Crystal  Symmetry  System  Theory  Calculated bandgap energy [eV]  observed
BiInS3  P21/m  -  hybrid DFT (HSE06)  2.0  BiInS3 (Pnma): band gap 1.3 eV (film, 500 nm, optical absorption)
Ba15O14  R-3m, No. 166  -  optB86b-vdW  0.0  -
Mg6As3P  P42/nmc, No. 137  -  hybrid DFT (HSE06)  1.9  -
CuBeGaSe3  Cm  -  hybrid DFT (HSE06)  1.8  -
LiVMoO6  R3  -  hybrid DFT (HSE06)  3.8  -
TaTi3N4  Pm-3m, No. 221  -  DFT (PBEsol)  0.0  -
NiFe  I41/amd, No. 141  -  DFT (r2SCAN)  0.0  -
sodium indate  R-3m, No. 166  -  DFT (r2SCAN)  2.7  band gap 3.9 eV (powder)
GaAgSi2As2P2  C2, No. 5  -  hybrid DFT (HSE06)  1.2  -
Ba(IO3)2  Cc  -  DD-r2SCANH with spin-orbit coupling  6.0  -
Pd3Te2  R32, No. 155  non-spin-polarized  DFT (r2SCAN)  0.0  -
Na5Ba4SrMg5Ga5Se20  I-4  -  TASK  3.8  -
MoBSe3  P-3m1  -  DD-r2SCANH with spin-orbit coupling  1.6  -
nickel dioxide  Pbcn, No. 60  -  r2SCAN+U+rVV10  0.0  -
GeO2  I4/m  -  hybrid DFT (HSE06)  4.5  GeO2 (rutile, P42/mnm): band gap 4.68 eV
α-germanium monosulfide  -  -  r2SCAN+D4  0.2  band gap 1.8 eV (300 K)